{"compound": "hexagonal MoPI", "space_group": "P6_3mc", "system": "two-dimensional structure, 3L", "method": "r²SCAN+D3(BJ)", "electronic DOS in a window of about ±0.2 eV centered on the Fermi energy [states/eV per atom]": 0.393}
{"compound": "hexagonal HfWN2 (11-20)", "space_group": "P-6m2", "system": "8.8 Å thick layer", "method": "DFT (PBEsol)", "electronic DOS in a window of about ±0.2 eV centered on the Fermi energy [states/eV per atom]": 0.473}
{"compound": "NiCu6", "system": "(001) slab, approximately 8 Å thick, {311} in cubic notation, with gold replacing the outermost copper", "method": "DFT (r2SCAN)", "electronic DOS in a window of about ±0.2 eV centered on the Fermi energy [states/eV per atom]": 0.366}
{"compound": "trigonal PdNiBi2 (11-20)", "space_group": "P-3m1", "system": "4.2 Å thick layer", "method": "DFT (PBEsol)", "electronic DOS in a window of about ±0.2 eV centered on the Fermi energy [states/eV per atom]": 0.525}
{"compound": "monoclinic Ge4Si3C (010)", "space_group": "Cm", "system": "7.5 Å thick layer", "method": "DFT (PBEsol)", "electronic DOS in a window of about ±0.2 eV centered on the Fermi energy [states/eV per atom]": 0.134}
{"compound": "EuAl2Si2", "space_group": "P-3m1", "system": "(11-20) surface, 6.3 Å film", "method": "DFT (PBE)", "remark": "doubtful", "electronic DOS in a window of about ±0.2 eV centered on the Fermi energy [states/eV per atom]": 0.836, "near-EF spin polarization [%]": 69.52}
{"compound": "niobium", "method": "DFT (PBEsol)", "electronic DOS in a window of about ±0.2 eV centered on the Fermi energy [states/eV per atom]": 1.525, "⟨vF⟩ [10⁵ m/s]": 5.565}
{"compound": "titanium", "system": "(0001) slab, approximately 9 Å thick, with Ta on the outermost Ti sites", "method": "WC", "electronic DOS in a window of about ±0.2 eV centered on the Fermi energy [states/eV per atom]": 1.736}
{"compound": "CuC2N2S2", "space_group": "P-1", "method": "DFT (PBEsol)", "remark": "not the ground state; doubtful: the run may have ended in a false, metastable or unconverged electronic or spin state", "electronic DOS in a window of about ±0.2 eV centered on the Fermi energy [states/eV per atom]": 0.492, "highest spin magnetic moment among all atomic sites [μB]": 0.000, "measured": "ordered moment = 0.3 μB (triclinic chain structure, for Cu, 1.4 K, powder neutron diffraction)"}
{"compound": "rock-salt ZrN", "space_group": "Fm-3m", "system": "(001) surface, 6.9 Å film", "method": "DFT (PBE)", "electronic DOS in a window of about ±0.2 eV centered on the Fermi energy [states/eV per atom]": 0.325}
{"compound": "Ti3HfCN3", "space_group": "R3m", "method": "DFT (r2SCAN)", "electronic DOS in a window of about ±0.2 eV centered on the Fermi energy [states/eV per atom]": 0.349}
{"compound": "monoclinic Hf4CN3 (010)", "space_group": "C2/m", "system": "8.0 Å thick layer", "method": "DFT (r2SCAN)", "electronic DOS in a window of about ±0.2 eV centered on the Fermi energy [states/eV per atom]": 0.490}